Computed values

NaCl-type stannous selenide(0 0 1), film thickness 14.9 Å by DFT-HSE06 -> calculated Eg (direct) 0.203 eV; vs measured: bulk SnSe (orthorhombic layered Pmcn, Pnma): smallest direct gap 1.05 eV (300 K, polarised white-light reflection/transmission)
orthorhombic GeO4Ti in #65 by DFT-r2SCAN -> isotropic shear modulus μ (Hill approximation) 133.5 GPa, Young's modulus (Voigt–Reuss–Hill average) 338.1 GPa
triclinic CdGeO7SiSn in #1 by MACE-MPA-0 (machine-learned potential) -> isotropic shear modulus μ (Hill approximation) 53.26 GPa, Young's modulus (Voigt–Reuss–Hill average) 141.2 GPa, highest zone-center phonon frequency of the computed cell 919.7 cm^-1, excess enthalpy over a mechanical mixture of C2 CdSnGe2O7 and C2 CdSnSi2O7 2.337 meV per atom, ν_VRH 0.325, longitudinal sound speed in the polycrystalline material 6.288 km s⁻¹
ZnCl2 in I-42d, (110) surface, 9.7 Å film by HSE06@PBE -> calculated Eg (direct) 5.286 eV
orthorhombic GeNiRu3Si in #31 by DFT-r2SCAN -> formation energy from the elements -0.24 eV atom⁻¹
tetragonal ordered Hf0.5Zr0.5PtGe in #115 by DFT-PBE (remark: doubtful: it includes the strain energy of another functional's geometry) -> excess enthalpy over a mechanical mixture of F-43m ZrPtGe and F-43m HfPtGe -0.748 meV per atom
Nb3Sb in P42/mmc, neutral C interstitial, under -2.4% of biaxial strain in the (001) plane, 32-atom cell by DFT (LDA) -> electronic density of states near the Fermi level (within about 0.4 eV) 0.487 states/eV per atom
monoclinic ordered Cd0.25Zn0.75Se0.25S0.25Te0.5 in #8 by Stillinger-Weber (force field) -> isotropic shear modulus μ (Hill approximation) 29.56 GPa, Young's modulus (Voigt–Reuss–Hill average) 77.51 GPa, highest zone-center phonon frequency of the computed cell 404.3 cm^-1, excess enthalpy over a mechanical mixture of Cmm2 CdZn3Se2Te2 and Cmm2 CdZn3S2Te2 0.893 meV per atom